orthorhombic PtSi, As-for-Si substitution, 1 in 16 by SevenNet-l3i5 (machine-learned potential) => substitution energy 0.68 eV
TiSi3C4 (P3m1) by r²SCAN+rVV10 => calculated band gap 1.19 eV
trigonal H2CdO2 (No. 164) by r²SCAN+rVV10 => volume 9.7 Å³ per atom; vs experimental value: H2CdO2 (Cm): volume 9.85 Å³/atom (diffraction)
Al5PAs4 (R3m), Cd substituting for Al (site 1 of 5), 1 in 15 by PET-OMat-S (machine-learned potential) => substitution energy 1.37 eV
alpha-PbO2-type GeO2 (No. 60), H-for-O substitution, 1 in 16 by DFT-r2SCAN => lattice constant a 4.362 Å, lattice constant b 5.389 Å, lattice constant c 4.794 Å, mean distance from the doped site to its 3 nearest neighbours 1.996 Å, change in volume per atom 2.379 %
orthorhombic Al4P2AsSb (No. 25) by GFN1-xTB (tight binding) => volume 22.2 Å³ per atom
vacancy-ordered double perovskite Rb2TeCl6 (Fm-3m), (111) surface, 12.2 Å film by DFT (LDA) => ionization energy 6.35 eV
rhombohedral Al2CS (No. 160), P-for-C substitution, 1 in 16 by DFT-PBE => calculated widest gap near the Fermi level 0.849 eV, calculated gap between filled and empty levels 0.000 eV
TaGe2 (P6222), (0001) surface, 9.0 Å film by DFT-PBEsol => mean distance to the nearest neighbour 2.607 Å, distance between the film's outermost nuclei 7.102 Å, shortest distance between two atoms 2.557 Å
K2CdZnBi2 (P-6m2), (11-20) surface, 7.2 Å film by DFT-HSE06 => ionization energy 4.06 eV
(100) orthorhombic CaSn surface (No. 63), 9.6 Å film by DFT-PBE => work function 3.51 eV
Si3C (R3m) by DFT-PBEsol => lattice constant a 3.306 Å, lattice constant c 17.98 Å, density 2.817 g/cm³, mean distance to the nearest neighbour 2.012 Å, shortest distance between two atoms 1.905 Å
hexagonal ordered MoS1.5Se0.5 (No. 187), neutral missing S atom (site 1 of 3), 36-atom cell, from the pure elements by rev-vdW-DF2 => formation energy 3.28 eV
Cd2I3Cl (R-3m), sheet, 1 layer by PBE+D3(BJ) => electron affinity 4.03 eV
Mg3ZnTeSe3 (Imma) by PET-OMAD-S (machine-learned potential) => volume 21.3 Å³ per atom
cubic YIn3N4 (No. 221), Si-for-N substitution (next to 4 In and 2 Y), 1 in 16 by revTPSS => density of states within about 0.4 eV of the Fermi level 0.183 states/eV per atom